Computed values

Calculations on WCo5 (Cmmm) with r²SCAN yield a N(E) within ~0.2 eV of EF of 0.867 states/eV per atom, a degree of spin polarisation around EF of -41.73 %, an isotropic shear modulus μ (Hill approximation) of 113.2 GPa, a Young's modulus (Voigt–Reuss–Hill average) of 292.5 GPa, a maximum site-projected spin moment of 1.689 μ_B and a Poisson's ratio from the Hill-averaged bulk and shear moduli of 0.292.

With AM05, we obtain for Tl2BaPb2Te4 (C2/m) (remark: doubtful: it includes the strain energy of another functional's geometry) a heat of formation of -0.6 eV/atom.

With GGA-PBEsol, we obtain for TiCo2 (I41/amd) (remark: doubtful) a maximum site-projected spin moment of 0.106 μ_B.

Calculations on cubic RhPd7 (Fm-3m) with DFT-LDA yield a N(E) within ~0.2 eV of EF of 1.869 states/eV per atom.

Calculations on orthorhombic bismuth ferrite with r²SCAN (remark: not the ground state) yield a total magnetic moment per atom of 1.0 μB/atom. As measured, BiFeO3 (perovskite) has a saturation moment per atom of 0.01 μB (in a saturating field, 5 K, weak ferromagnetism of canted antiferromagnet, epitaxial film, SQUID magnetometry).

With rev-vdW-DF2, we obtain for orthorhombic fluorine (Cmce) a CBM effective mass of 3.53 m₀.

With GGA-PBEsol, we obtain for Hf2CrSi2 (C2/m) a N(E) within ~0.2 eV of EF of 0.640 states/eV per atom, a degree of spin polarisation around EF of 17.57 % and a maximum site-projected spin moment of 0.747 μ_B.

With HSE, we obtain for tetragonal Cu3AsS4 (I-42m) a computed bandgap energy of 0.8 eV. Experiment gives it a band gap of 1.2 eV.